Calculated properties

Crystal	Space group	System	Functional	Remark	Electron affinity χ [eV]	measured
CrSiTe3	R-3	sheet, 2 layers	LDA	-	4.80	-
In2GaAlSe6	Cm	sheet, 1L	PBE+D3(BJ)	-	4.24	-
GaAl3N4	P3m1	(11-20) surface, 4.7 Å film	HSE06@PBE	-	3.23	-
Sb4Se3Te3	Pm	sheet, 1 layer	HSE06@PBE	doubtful	4.46	-
In3GaAlP5(11-20) surface	R3m	6.1 Å thick	HSE03	-	4.58	-
Sc5InN6(100) surface	C2/m	9.5 Å thick	GGA-PBE	-	2.55	-
ilmenite NaSbO3(11-20) surface	-	5.3 Å thick	LDA	-	4.76	-
LiI	Fm-3m	(110) surface, 6.4 Å film	GGA-PBE	-	2.34	LiI (Fm-3m): electron affinity = 1.4 eV
2H-WSSe	P63mc	sheet, 4 layers	r²SCAN+D3(BJ)	doubtful	5.78	-
MoSSe	Cm	sheet, 1L	rev-vdW-DF2	-	4.23	-
Bi2Te3	R-3m	sheet, 3 layers	r²SCAN+D3(BJ)	-	4.38	Bi2Te3 (R-3m): electron affinity = 5.2 eV
MoSTe	-	sheet	r²SCAN	doubtful	3.47	-
Ga2Al2GeO8(001) surface	C2/m	15.2 Å thick	LDA	-	5.69	-
MgHgZnTe3	P3m1	(11-20) surface, 6.7 Å film	GGA-PBE	-	3.34	-
alpha-GeSe	Pnma	sheet, 3L	LDA	-	3.84	GeSe (Pnma): electron affinity = 4.27 eV (ionisation energy less the band gap)
ferroelectric orthorhombic ZrO2(100) surface	-	5.2 Å thick	HSE06@PBE	-	2.88	ZrO2 (phase not stated): electron affinity = 2.4 eV